{"compound": "HfTi2C2N", "space_group": "I4mm", "system": "neutral vacant C site (next to 4 Hf and 2 Ti), 30-atom simulation cell, with respect to the elemental phases", "method": "r2SCAN+SOC", "remark": "doubtful: it includes the strain energy of another functional's geometry", "E_form [eV]": 1.06}
{"compound": "Fe2HfF8", "space_group": "I-42m", "system": "(110) face, d_slab = 7.0 Å", "method": "PBEsol+U", "remark": "doubtful: it includes the strain energy of another functional's geometry", "surface formation energy [J/m^2]": 0.72}
{"compound": "MnRh2Al3", "space_group": "P4/mmm", "system": "(110) face, d_slab = 8.3 Å", "method": "DFT-PBEsol", "near-Fermi-level density of states (DOS, window half-width ≈ 0.2 eV) [states/eV per atom]": 0.448, "spin polarization near the Fermi level [%]": -18.06, "highest spin moment of any atom [μB]": 2.935}
{"compound": "Ti2V2CN3", "space_group": "R-3m", "system": "O incorporated on the N sublattice (next to 6 V), sublattice concentration 1/12", "method": "DFT-r2SCAN", "near-Fermi-level density of states (DOS, window half-width ≈ 0.4 eV) [states/eV per atom]": 0.431}
{"compound": "BaScTe3", "space_group": "P-1", "system": "Lu incorporated on the Sc sublattice, sublattice concentration 1/6", "method": "DFT-HSE06", "remark": "doubtful: it relaxed to a cell whose proportions differ from the given one's by over 8%", "theoretical maximum bandgap in the neighbourhood of the Fermi energy [eV]": 1.943, "theoretical HOMO-LUMO gap [eV]": 1.943}
{"compound": "Sr2AuZn3", "space_group": "Fmmm", "system": "Cd incorporated on the Zn sublattice (site 2 of 2), sublattice concentration 1/18", "method": "BEEF-vdW", "near-Fermi-level density of states (DOS, window half-width ≈ 0.4 eV) [states/eV per atom]": 0.625}
{"compound": "TiMoSeTe3", "space_group": "C2/m", "method": "rVV10", "formation enthalpy [eV/atom]": -0.43}
{"compound": "Pd2Ga2Al", "space_group": "P-3m1", "method": "PET-OMat-S (machine-learned potential)", "formation enthalpy [eV/atom]": -0.61}
{"compound": "Pt3Al", "space_group": "I4/mcm", "system": "Li incorporated on the Al sublattice, with 12.5% lithium", "method": "SG4", "near-Fermi-level density of states (DOS, window half-width ≈ 0.4 eV) [states/eV per atom]": 0.605}
{"compound": "HfPd8Al2", "space_group": "Immm", "method": "DFT-PBEsol", "formation enthalpy [eV/atom]": -0.73}
{"compound": "InTe", "system": "neutral Te vacancy in a sheet, 36-atom cell, In-rich", "method": "DFT-r2SCAN", "E_form [eV]": 1.58}
{"compound": "PaCl4 (protactinium tetrachloride)", "system": "(001)-cut slab, ~8 Å thick, outermost Cl replaced by I", "method": "SCAN+rVV10", "conduction band minimum below the vacuum level [eV]": 4.67}
{"compound": "Li4SrAs2", "space_group": "R-3m", "system": "(11-20) face, d_slab = 8.7 Å", "method": "DFT-r2SCAN", "surface formation energy [J/m^2]": 0.81}
{"compound": "Sr2SnO4 (strontium orthostannate)", "space_group": "P4_2/ncm", "method": "DFT-HSE06", "theoretical maximum bandgap in the neighbourhood of the Fermi energy [eV]": 4.640, "theoretical HOMO-LUMO gap [eV]": 4.640, "experiment": "Sr2SnO4 (Cmce): optical gap 4.6 eV (roughly, at an unstated temperature, by optical absorption)"}
{"compound": "Rh7Ga", "space_group": "Fm-3m", "system": "Zn incorporated on the Ga sublattice, sublattice concentration 1/4", "method": "PET-OMAD-S (machine-learned potential)", "substitution energy E_sub [eV]": 0.72}
{"compound": "Fe3Sn", "space_group": "P6_3/mmc", "system": "Zn incorporated on the Sn sublattice, sublattice concentration 1/6", "method": "mBEEF", "near-Fermi-level density of states (DOS, window half-width ≈ 0.4 eV) [states/eV per atom]": 0.551, "spin polarization near the Fermi level [%]": -27.61, "total magnetization of the cell [μB]": 44.59, "highest spin moment of any atom [μB]": 2.560}
{"compound": "CdIn2GeAs4", "space_group": "I-42m", "method": "MACE-MPA-0+D3(BJ) (machine-learned potential)", "lowest optical-branch frequency at the BZ center (negative for an imaginary mode) [cm-1]": 41.56}
{"compound": "V7Ru5", "space_group": "Cmmm", "system": "(010) face, d_slab = 12.6 Å", "method": "DFT-r2SCAN", "work function [eV]": 4.76}
{"compound": "Ge4Sn4SeSTe6", "space_group": "I4mm", "method": "PET-OMat-S (machine-learned potential)", "remark": "doubtful: the cell and its end members may not have kept one structure", "mixing energy relative to Ge2Sn2STe3 and Ge2Sn2SeTe3 in the P4mm structure [meV/atom]": 0.387}
{"compound": "Mn6Ga5", "space_group": "P6_3/mmc", "system": "neutral vacant Ga site (next to 2 Ga and 6 Mn), 44 atoms per supercell", "method": "DFT-r2SCAN", "mean outward displacement of first-shell atoms from the defect site [Å]": -0.067, "maximum atomic displacement in the host lattice [Å]": 0.101}
{"compound": "CaCu2Al2", "space_group": "P4/nmm", "method": "DFT (LDA)", "remark": "doubtful: it includes the strain energy of another functional's geometry", "formation enthalpy [eV/atom]": -0.27}
{"compound": "Ti6ZnBi", "space_group": "Pm-3", "system": "Pb substituting for Bi, 1 in 4", "method": "rev-vdW-DF2", "near-Fermi-level density of states (DOS, window half-width ≈ 0.4 eV) [states/eV per atom]": 1.406}
{"compound": "HfZr3S8", "space_group": "R-3m", "method": "vdW-DF3-opt1", "electron band mass [m_0]": 0.50}
{"compound": "Y2Sb", "space_group": "P4/nmm", "system": "(100) face, d_slab = 6.6 Å", "method": "HISS+SOC", "near-Fermi-level density of states (DOS, window half-width ≈ 0.2 eV) [states/eV per atom]": 0.822}